Simulation summary

compound & space group & system & functional & cell volume per atom [Å³ per atom] & measured \\
\hline
spinel Ti$_{2}$CuS$_{4}$ & - & -2% isotropic strain within the (001) plane & r2SCAN & 17.4 & unstrained Ti2CuS4 (Fd-3m): volume 17.89 Å³/atom (293 K, diffraction) \\
orthorhombic SnZnCdO$_{4}$ & Imma, no. 74 & - & PBEsol & 12.7 & - \\
2H-AlP & - & -1.2% isotropic strain within the (11$\bar{2}$0) plane & r2SCAN & 20.2 & - \\
Co4HfZrSi4 & C2/m & +0.75% uniaxial strain along [001] & PET-OMat-S (machine-learned potential) & 13.5 & - \\
tetragonal InNi$_{2}$Zr$_{2}$ & P4/mbm, no. 127 & - & BLYP & 17.9 & - \\
trigonal PbSiGe$_{2}$ & P3m1, no. 156 & -1% isotropic strain within the (11$\bar{2}$0) plane & PBEsol & 25.7 & - \\
hexagonal GaTi$_{6}$BSb & P$\bar{6}$, no. 174 & uniaxial strain ∥ [0001]: +0.5% & PBE & 16.1 & - \\
monoclinic Ti$_{2}$ZrN$_{3}$ & C2/c, no. 15 & - & PET-OMat-S (machine-learned potential) & 10.5 & - \\
NaSc2AuO4 & C2/m & - & WC & 13.9 & - \\
rhombohedral AlInO$_{3}$ & R3m, no. 160 & - & r2SCAN & 10.9 & - \\
PtFe5 & P4/mmm & - & PBE & 12.5 & - \\
MgLiSn & F-43m & - & MS2 & 21.5 & - \\
cubic Si$_{3}$C$_{5}$ & P$\bar{4}$3m, no. 215 & - & GFN1-xTB (tight binding) & 9.7 & - \\
trigonal AlGa$_{5}$N$_{4}$As$_{2}$ & P3m1, no. 156 & - & PBEsol & 14.6 & - \\
Fe5Co4Pt & P4/mmm & - & LDA & 11.1 & - \\
TaNb5N6 & Imm2 & -2% uniaxial strain along [001] & r2SCAN & 10.7 & - \\